DFT results

| Formula | Symmetry | Case | experiment | Method | Result |
|---|---|---|---|---|---|
| LiCoSc2 | Fm-3m | - | - | WC | E_form -0.2 eV/atom |
| HfO2 | Pca21 | - | HfO2 (monoclinic, P21/c): band gap 5.7 eV | HSE06@PBE | computed energy gap 6.3 eV |
| monoclinic TaMo3CN | Cm | biaxial ε∥ = +2.25%, (001) plane | - | DFT-r2SCAN | cell length a 10.28 angstrom; b-axis length 3.012 angstrom; length of lattice vector c 5.059 angstrom; mass density 10.69 g/cm³; average nearest-neighbour interatomic distance 2.123 angstrom; shortest C nearest-neighbour distance 2.128 angstrom |
| monoclinic ScAlN2 | Cm | - | - | DFT-PBEsol | cell volume per atom 12 Å³/atom |
| Na3AsS4 | I-43m | on the lattice of Na3PS4 | - | MACE-MPA-0+D3(BJ) (machine-learned potential) | K0 35 GPa |
| NiMn | Amm2 | at 15 GPa | NiMn (P4/mmm) at ambient pressure: volume 11.89 Å³/atom (diffraction) | MEAM (force field) | cell volume per atom 11 Å³/atom |
| CoWP | Pnma | - | - | WC | cell volume per atom 12 Å³/atom |
| Ba2TiSnO6 | Pmm2 | +1% uniaxial strain along [001] | - | DFT-PBE | total energy per atom referenced to zero strain 0.500 meV atom⁻¹; uniaxial stress (tension positive) 1.325 GPa |
| VO2 | - | nanosheet, same cell size and shape as WO2 | - | DFT-PBE | average nearest-neighbour interatomic distance 1.987 angstrom; thickness t measured between outermost atomic centres 2.242 angstrom; mean distance d_avg of the 6 nearest atoms from the V site 1.987 angstrom |
| Mg2SnSiN4 | I-4 | +0.75% biaxial strain in the (100) plane | - | DFT-PBE | cell volume per atom 13 Å³/atom |
| monoclinic LiFeHf2F11 | C2/m | - | - | PBE+U | maximum spin magnetic moment on a single atom 3.800 μ_B |
| trigonal MoRu2Pt2Al4 | P3m1 | - | - | PET-OMat-S (machine-learned potential) | lowest zone-center optical phonon frequency (negative if imaginary) 55.97 1/cm |